Simulation summary

crystal & symmetry & case & theory & remark & cell volume per atom [Å^3/atom] & measured \\
\hline
trigonal Cs$_{3}$BiSbBr$_{9}$ & P3m1 & -2.4% axial strain in the [1$\bar{1}$00] direction & DFT (PBE) & - & 41.1 & - \\
brownmillerite-type Sr$_{2}$Fe$_{2}$O$_{5}$ & Ima2 & ISPIN = 1 & DFT (PBE) & - & 12.8 & Sr2Fe2O5 (Ima2): volume 13.57 Å³/atom (diffraction) \\
AlB3N4 & Imm2 & at 2 GPa & PBE+D3(BJ) & - & 9.7 & - \\
tetragonal Ti$_{3}$BC$_{2}$ & I4/mmm & 16 GPa & DFT (PBE) & - & 9.9 & - \\
trigonal Rb$_{2}$PtSi$_{2}$ & P$\bar{3}$m1 & - & PET-OMat-S (machine-learned potential) & - & 41.7 & - \\
trigonal GaAlAsSb & P3m1 & - & optB88-vdW & - & 27.3 & - \\
tetragonal PbSnZr$_{2}$O$_{6}$ & P4/mmm & - & DFT (PBEsol) & - & 14.1 & - \\
hexagonal chromium phosphide & P6$_{3}$/mmc & NiAs-type starting geometry & DFT (PBEsol) & - & 11.9 & CrP (Pnma): volume 12.47 Å³/atom (diffraction) \\
rhombohedral Li$_{4}$Au$_{2}$InSn & R3m & - & MACE-MPA-0 (machine-learned potential) & - & 17.4 & - \\
tetragonal TiMoCoAl$_{5}$ & P4/mmm & +0.5% axial strain in the [100] direction & EAM (force field) & - & 16.1 & - \\
orthorhombic ordered W$_{0.25}$Mo$_{0.75}$S$_{2}$ & Pmm2 & - & r²SCAN+D3(BJ) & - & 17.9 & - \\
tetragonal BaCu$_{2}$Se$_{2}$ & I4/mmm & - & DFT (PBE) & - & 22.1 & volume 21.52 Å³/atom (diffraction) \\
GeSi2C2 & R3m & at 1.5 GPa & DFT-LDA & - & 12.0 & - \\
HfTi5C3N3 & Cm & - & DFT (PBEsol) & - & 10.0 & - \\
cubic perovskite lead metagermanate & - & -2% axial strain in the [001] direction & DFT (PBEsol) & - & 11.3 & unstrained PbGeO3 (R-3): volume 17.08 Å³/atom (293 K, diffraction) \\
orthorhombic RbFe$_{2}$S$_{3}$ & Cmcm & +1.6% axial strain in the [100] direction & MACE-MPA-0 (machine-learned potential) & - & 22.3 & unstrained RbFe2S3 (Cmcm): volume 23.52 Å³/atom (diffraction) \\
moissanite-6H (silicon carbide) & - & initial space group P63mc & DFT-LDA & - & 10.2 & volume 10.36 Å³/atom (6-layer polytype, diffraction) \\
cubic ThLa & Pm$\bar{3}$m & - & DFT (PBEsol) & - & 31.8 & - \\
orthorhombic Pt$_{3}$Ge$_{2}$ & Cmcm & -2.4% axial strain in the [010] direction & DFT (PBEsol) & - & 15.9 & unstrained Pt3Ge2 (Pnma): volume 15.83 Å³/atom (diffraction) \\
rhombohedral Ag$_{2}$TaNbO$_{6}$ & R3 & biaxially strained by +2% in the (11$\bar{2}$0) plane & DFT (PBE) & - & 12.8 & - \\
TiAlO3 & R3c & +2% uniaxial strain along [1-100] & SevenNet-l3i5 (machine-learned potential) & - & 9.8 & - \\
cubic SrSnTi$_{2}$O$_{6}$ & Fm$\bar{3}$m & - & SevenNet-0 (machine-learned potential) & - & 12.3 & - \\
monoclinic CdSn$_{2}$O$_{3}$ & C2/m & +2.4% axial strain in the [010] direction & PET-OMAD-S (machine-learned potential) & - & 17.8 & - \\
AlB3As4 & Imm2 & - & PET-MAD-S 1.6+D3(BJ) (machine-learned potential) & doubtful: it relaxed to a cell whose proportions differ from the given one's by over 8% & 20.7 & - \\